DFT results

In experiments on unstrained BaO (NaCl type, Fm-3m), the smallest direct gap is 3.98 eV (single crystal, 2 K, direct gap at X point). According to PBEsol, NiAs-type baria (ε_biax = -3% in the (10-10) plane, all other strains zero) has a theoretical Eg (direct) of 2.256 eV. At the LDA level, FeAlSn (space group I4mm) shows a DOS within ~0.2 eV of EF of 0.312 states/eV per atom, a mean Fermi velocity ⟨vF⟩ of 4.189 10⁵ m/s, a spin polarization ratio near the Fermi energy of 23.28 % and a largest single-site spin moment (m_max) of 1.088 Bohr magnetons. At the PBEsol level, potassium chloroaurate (space group #14) (uniaxial strain ∥ [010]: +2.4%) shows an average electron effective mass of 0.91 mₑ. According to MACE-MPA-0 (machine-learned potential), SnGe3S2TeSe (space group #8) (at 1 GPa) has a V/N of 24 Å^3/atom. According to PBEsol, niobium diarsenide (space group #12) (relaxed from C2) has a Debye temperature from elastic wave velocities of 453.4 K. At the HSE12s level, intermetallic Pd6Cu2Zn (space group #69) shows a theoretical Eg of 0.0 eV. In the lab, unstrained C10H6Se2 (P-1) shows a volume of 12.25 Å³/atom (298 K, diffraction). According to PET-OMat-S+D3(BJ) (machine-learned potential), C10H6Se2 (space group #2) ((001)-plane biaxial strain: -1%) has a V/N of 12 Å^3/atom. According to r2SCAN, Zn5HgS4Se2 (space group P3m1) has a direction-averaged hole mass mh (harmonic mean) of 0.460 mₑ.